Simulation summary

Ga3AlP4 (space group Cm) (+3% biaxial strain in the (001) plane, other dimensions held) was studied in HSE06@PBE, where its computed band gap equals 1.8 eV.
An ultrathin sheet of ZrSeTe (strained +1.5% along both in-plane axes) was studied in DFT-r2SCAN, where its computed band gap equals 0.4 eV.
Within vdW-DF-cx, Bi2FeAlO6 (space group R3) (+3% biaxial strain in the (0001) plane, other dimensions held) (remark: not the ground state) is found to have a computed band gap of 0.8 eV.
Within HSE06@PBE, MgO2 (space group R-3m, No. 166) is found to have a computed band gap of 4.5 eV. When MgO2 (Pa-3) is measured, the optical gap is 4.41 eV (nanostructure, UV-Vis absorption).
Within HSE06@PBE, GeSi2O6 (space group C2, No. 5) is found to have a computed band gap of 6.5 eV.
Within DFT-HSE06, BiSb3STe5 (space group R3m, No. 160) is found to have a computed band gap of 0.4 eV.
Ag3Ga4 (space group Amm2, No. 38) was studied in DFT-PBEsol, where its computed band gap equals 0.0 eV.
Within mBJ, sanmartinite (ZnWO4) ((100)-plane biaxial strain: +2%, cell clamped out of plane) is found to have a computed band gap of 4.0 eV.
Within PBE0@PBE, TaNbO5 (space group Pmm2) is found to have a computed band gap of 4.5 eV.
InGaAlN3 (space group P3m1) (-2.25% biaxial strain in the (0001) plane) was studied in GW (G0W0@PBE), where its computed band gap equals 1.5 eV.
cubic SrTiO3 (space group Pm-3m) (+1.6% biaxial strain in the (001) plane) was studied in DFT-PBE, where its computed band gap equals 1.7 eV. Experiment gives unstrained SrTiO3 (cubic perovskite, Pm-3m) a band gap of 3.2 eV.
Within GW (G0W0@PBE), InGaO3 (space group P6_3/mmc, No. 194) is found to have a computed band gap of 2.5 eV. Experimentally, InGaO3 (β-Ga2O3 type, C2/m) has a band gap of 3.3 eV (approximate).